DFT results

r²SCAN gives Ca2AgN [Cmcm] an average volume per atom of 20.3 Å³/atom.
HISS gives SrCaGe2O6 [Pmma] (periodic 2/2 multilayer) an average volume per atom of 10.5 Å³/atom.
GGA-PBEsol predicts that Ba3Ca3S5 [C2/m] (periodic 2/2 multilayer) has an average volume per atom of 29.1 Å³/atom.
r²SCAN gives rock-salt ZrC [Fm-3m] an average volume per atom of 13.1 Å³/atom. As measured, it has a volume of 12.98 Å³/atom (298 K, diffraction).
HSE predicts that BeMgCdSSe2 [Pmn21] (2 + 2 superlattice) has an average volume per atom of 22.5 Å³/atom.
PET-OMat-S (machine-learned potential) predicts that TaNbN2 [Pmma] (periodic 1/1 multilayer) has an average volume per atom of 10.8 Å³/atom.
HSE gives YSiGe [P6/mmm] (2 + 2 superlattice) an average volume per atom of 20.4 Å³/atom.
HSE gives Ti2CoSb [P2_1/m] an average volume per atom of 16.8 Å³/atom.
r²SCAN predicts that Rb2CuAuC4 [P4/mmm] (periodic 1/1 multilayer) has an average volume per atom of 25.6 Å³/atom.
r²SCAN gives Zr3N [R-3c] an average volume per atom of 18.3 Å³/atom.
GGA-PBEsol predicts that CaPd2GeSi [I4mm] has an average volume per atom of 17.7 Å³/atom.
r²SCAN predicts that Hf2V4AsP [Amm2] (1 + 1 superlattice) has an average volume per atom of 15.3 Å³/atom.
GGA-PBEsol predicts that cubic perovskite BaNbO3 [Pm-3m] has an average volume per atom of 13.6 Å³/atom. In the lab, BaNbO3 (Pm-3m) shows a volume of 13.18 Å³/atom (diffraction).
GGA-PBEsol gives O1-LiTiS2 an average volume per atom of 15.3 Å³/atom. In experiments on it, the volume is 16.03 Å³/atom (diffraction).
vdW-DF-cx predicts that NbIr3 [Pm-3m] has an average volume per atom of 14.7 Å³/atom. In the lab, NbIr3 (Pm-3m) shows a volume of 14.72 Å³/atom (diffraction).
r²SCAN gives La2ZrTiSiGe [P222_1] (periodic 1/1 multilayer) an average volume per atom of 24.2 Å³/atom.